Simulation summary

ordered Ta$_{0.5}$Nb$_{0.5}$O$_2$ (Cmmm) was studied in MACE-MPA-0 (machine-learned potential), where its energy of formation equals -2.69 eV/atom. Within PBE+D3(BJ), ordered W$_{0.5}$Mo$_{0.5}$SSe (P$\bar{6}$m2) (uniaxially strained by -0.75% along [1$\bar{1}$00]) (remark: without LO-TO splitting) is found to have a top optical phonon of 426 cm-1. Within LDA, BiSbSe$_2$Te (R3m) (remark: without LO-TO splitting) is found to have a top optical phonon of 181 cm-1. Measurements on it find a highest zone-centre phonon of 186.6 cm⁻¹ (5 K, polarised Raman scattering). ordered Hf$_{0.5}$Zr$_{0.5}$N (P$\bar{3}$m1) was studied in r²SCAN, where its volume equals 12.3 Å³/atom. ordered Si$_{0.5}$Ge$_{0.125}$Sn$_{0.375}$ (Cm) (-1.2% isotropic strain within the (001) plane) was studied in LDA, where its density of states within about 0.2 eV of the Fermi level equals 0.044 states/eV per atom. Mn3TeO6 (R-3) was studied in LDA+U (remark: not the ground state), where its largest spin moment on one atom equals 4.501 μB. Cs$_2$LiGaH$_4$F$_2$ (C2/m) (uniaxially strained by -2% along [001]) was studied in HSE06@PBE, where its calculated smallest direct gap equals 3.622 eV. Y$_2$Fe$_2$O$_3$S$_3$ (P$\bar{4}$m2) was studied in PBEsol, where its density equals 4.850 g/cm³, its mean distance to the nearest neighbour equals 2.133 Å, its lattice constant a equals 3.625 Å, its lattice constant c equals 11.30 Å and its mean distance from the Fe site to its 5 nearest neighbours equals 2.017 Å. Within PBEsol, Rb2KAlF6 (Fm-3m) is found to have a mean electron mass of 0.49 m_e. Within PBEsol, SrBi$_2$O$_6$ (P$\bar{3}$1m) is found to have a static permittivity of 11.6. Within LDA, zinc pyroarsenate (C2/m) is found to have a volume of 11.5 Å³/atom. Experimentally, Zn2As2O7 (C2/c) has a volume of 12.13 Å³/atom (240 K, diffraction). Mn$_3$SnN (P$\bar{4}$m2) was studied in MACE-MPA-0 (machine-learned potential), where its energy of formation equals -0.22 eV/atom. Within PBE, Mg$_5$In (P$\bar{6}$2m) (+1.6% isotropic strain within the (0001) plane) (remark: doubtful) is found to have a density of states within about 0.2 eV of the Fermi level of 0.424 states/eV per atom and an energy relative to the unstrained cell of 2.082 meV/atom. Within MS2, Sc2GaAlO6 (R3) (-1.5% biaxial strain in the (0001) plane) is found to have a calculated smallest direct gap of 5.055 eV. Within HSE03, GaTlSe$_2$ (R$\bar{3}$m) is found to have a calculated band gap of 0.00 eV. In experiments on GaTlSe2 (monoclinic, C2/c), the band gap is 1.95 eV (indirect). MnFeNi (I4mm) (+0.75% isotropic strain within the (001) plane) was studied in PBEsol, where its mean Fermi velocity equals 2.528 10⁵ m/s and its mean in-plane stress, positive in tension equals 2.811 GPa.